Q: What does r²SCAN give for Ni5Ga3 in Cmmm?
A: The total magnetic moment per atom is 0.0 Bohr magnetons per atom.

Task: estimate the r²SCAN+U result for MnRe2O8 in P-3m1.
Answer: total magnetic moment per atom 0.0 Bohr magnetons per atom

Q: What does r²SCANh give for LiScO2 in R-3m?
A: The total magnetic moment per atom is 0.0 Bohr magnetons per atom.

Q: What does r²SCAN give for Li₂MgZnSb₂ in P4̄m2?
A: The total magnetic moment per atom is 0.0 Bohr magnetons per atom.

Q: What does r²SCAN+rVV10 give for Na₅AuF₄ in R3̄m?
A: The total magnetic moment per atom is 0.0 Bohr magnetons per atom.

Q: What does HSE give for HgBF₄ in C2/m?
A: The total magnetic moment per atom is 0.0 Bohr magnetons per atom.

Task: estimate the r²SCAN result for Mg₅Ag₈ in I4/m.
Answer: total magnetic moment per atom 0.0 Bohr magnetons per atom

Q: What does GGA-PBE give for Rb₂AcUSe₄ in R3̄m?
A: The total magnetic moment per atom is 0.4 Bohr magnetons per atom.

Q: What does rev-vdW-DF2 give for OsN₂Br₂ in Immm?
A: The total magnetic moment per atom is 0.0 Bohr magnetons per atom.

Task: estimate the r²SCAN result for LaIrC in P4₂/mmc.
Answer: total magnetic moment per atom 0.0 Bohr magnetons per atom

Q: What does GGA-PBE give for AlOBr in Pmmn?
A: The total magnetic moment per atom is 0.0 Bohr magnetons per atom.

Q: What does r²SCAN give for Pr₃Ru₃I in P6̄2m (remark: 4f moments left out; the magnetic order is undecided)?
A: The total magnetic moment per atom is 0.2 Bohr magnetons per atom.

Task: estimate the r²SCANh result for cubic double perovskite Ba₂CaMoO₆.
Answer: total magnetic moment per atom 0.0 Bohr magnetons per atom

Q: What does r²SCAN give for Sr₂ZrTiO₆ in I4/m?
A: The total magnetic moment per atom is 0.0 Bohr magnetons per atom.

Task: estimate the GGA-PBE result for CoPS in Pmn2₁.
Answer: total magnetic moment per atom 0.0 Bohr magnetons per atom

Q: What does r²SCAN+U give for Ba₅Co₅O₁₄ in C2 (remark: the magnetic order is undecided)?
A: The total magnetic moment per atom is 0.4 Bohr magnetons per atom.

Q: What does r²SCAN+rVV10 give for full-Heusler Co₂HfSi?
A: The total magnetic moment per atom is 0.5 Bohr magnetons per atom.

Q: What does GGA-PBE give for U₉Ge₂C₈ in I4/mmm?
A: The total magnetic moment per atom is 0.3 Bohr magnetons per atom.

Q: What does r²SCAN give for SrLaTiO₄ in C2/m?
A: The total magnetic moment per atom is 0.0 Bohr magnetons per atom.

Task: estimate the r²SCAN result for CsCrO₃Cl in Pnma.
Answer: total magnetic moment per atom 0.0 Bohr magnetons per atom

Task: estimate the BEEF-vdW result for CaReO₃ in R3̄c.
Answer: total magnetic moment per atom 0.0 Bohr magnetons per atom

Q: What does r²SCAN give for HfIr in I4̄3m?
A: The total magnetic moment per atom is 0.0 Bohr magnetons per atom.

In the lab, CaIrO3 (Cmcm) shows a saturation moment per atom of 0.008 μB (polycrystal, 5 K, SQUID magnetometry).
Q: What does r²SCAN give for post-perovskite CaIrO₃ (remark: the magnetic order is undecided)?
A: The total magnetic moment per atom is 0.0 Bohr magnetons per atom.

Q: What does GGA-PBE give for V₂IrB₆ in P6̄m2?
A: The total magnetic moment per atom is 0.0 Bohr magnetons per atom.

Q: What does r²SCAN+rVV10 give for AgCuBr₄ in P1̄ (remark: the magnetic order is undecided)?
A: The total magnetic moment per atom is 0.0 Bohr magnetons per atom.

Q: What does GGA-PBE give for NaTiH₅ in P4/n?
A: The total magnetic moment per atom is 0.0 Bohr magnetons per atom.

Task: estimate the r²SCAN+rVV10 result for TlZr₂N₂ in I4/mmm.
Answer: total magnetic moment per atom 0.0 Bohr magnetons per atom

Task: estimate the GGA-PBE result for Nb₃VO₆ in R3̄.
Answer: total magnetic moment per atom 0.1 Bohr magnetons per atom

Q: What does GGA-PBE give for YZnGe in P6̄2m?
A: The total magnetic moment per atom is 0.0 Bohr magnetons per atom.

Q: What does r²SCAN give for PaCoGe in C2/m?
A: The total magnetic moment per atom is 0.0 Bohr magnetons per atom.

Q: What does r²SCAN give for Ba2TeBrCl2 in I4/mmm?
A: The total magnetic moment per atom is 0.0 Bohr magnetons per atom.

Q: What does GGA-PBE give for RbGdF₄ in P6̄?
A: The total magnetic moment per atom is 1.2 Bohr magnetons per atom.